With HSE06 hybrid DFT, we obtain for Cu3AsO4 (space group P-3m1) a calculated electronic band gap of 1.52 eV. With r2SCAN+U, we obtain for MgFeGaO4 (110) (space group P4_122) an E_vac − E_VBM of 5.28 eV. Calculations on Mg2RuO4 (space group P4_122) with PBEsol+DMFT at 600 K, paramagnetic yield a largest instantaneous local magnetic moment along one axis from DMFT of 2.03 μ_B, a largest long-lived local moment of the paramagnet along a single axis from dynamical mean-field theory of 1.59 μ_B and a paramagnetic bandgap E_g calculated with DMFT of 0.0 eV. Calculations on CaCoF5 (space group C2/c) with r2SCAN+U yield an average volume per atom of 14.2 Å3/atom. With r2SCAN meta-GGA, we obtain for SrCu2Sn2 (space group I4/mmm) a formation energy from the elements of -0.35 eV per atom. With r2SCAN meta-GGA, we obtain for ordered Zr0.5Ti1.5C (01-12) (space group R-3m) a γ_surf of 1.98 J m-2. Calculations on NaNb6Se8 (space group I-42m) with r2SCAN meta-GGA yield an average volume per atom of 20.4 Å3/atom. With r2SCAN+rVV10, we obtain for ordered WTe0.5Se1.5 (space group P3m1) an average volume per atom of 21.8 Å3/atom. Calculations on Sr6Y2Al4O15 (space group P2/c) with G0W0 with spin-orbit coupling yield a calculated electronic band gap of 6.77 eV. Calculations on Ti3MoGa2 (space group Cmmm) with r2SCAN meta-GGA yield an average volume per atom of 15.6 Å3/atom. With r2SCAN+rVV10, we obtain for β-Sr2GeN2 a net spin moment of 0.00 μB per atom. Calculations on ZnHfN2 (space group P3m1) with r2SCANh yield a net spin moment of 0.00 μB per atom. With r2SCAN+rVV10, we obtain for cesium hexafluoroscandate (space group P2_1/c) (spin-restricted) an average volume per atom of 21.5 Å3/atom. With GW (G0W0 from r2SCAN), we obtain for Sc3Ga5O12 (space group Ia-3d) a calculated electronic band gap of 6.29 eV. Calculations on ordered TiGe0.75Si0.25 (014) (space group P2_1/m) with r2SCAN meta-GGA yield a work function of 4.37 eV. Calculations on LiSrSb (space group Pnma) with r2SCAN meta-GGA yield an average volume per atom of 27.5 Å3/atom. Experimentally, it has a volume of 27.29 Å³/atom (diffraction). With r2SCAN meta-GGA, we obtain for monoclinic yttrium oxyhydroxide (001) an E_vac − E_VBM of 4.89 eV. Calculations on Fe3Al2Ge4 (space group Cmcm) with GGA-PBEsol yield a formation energy from the elements of -0.23 eV per atom. With HSE06 hybrid DFT, we obtain for La2IrB10 (space group Pbam) a calculated electronic band gap of 0.00 eV. With r2SCAN meta-GGA, we obtain for MgTi4O8 (space group F-43m) a bulk modulus B of 143 GPa. Calculations on CuCd2AlTe4 (space group I-42m) with r2SCAN+rVV10 yield a bulk modulus B of 50 GPa. Calculations on wurtzite-derived Mg2SbN3 (100) (space group Cmc2_1) with r2SCAN meta-GGA yield a γ_surf of 1.41 J m-2. Calculations on L21 Co2FeGe with r2SCAN meta-GGA yield a modulus of elasticity in shear of 103 GPa and an elastic modulus of 265 GPa. Calculations on Rb4H4Te2O10·10H2O (space group P-1) with r2SCAN+rVV10 yield an average volume per atom of 10.3 Å3/atom.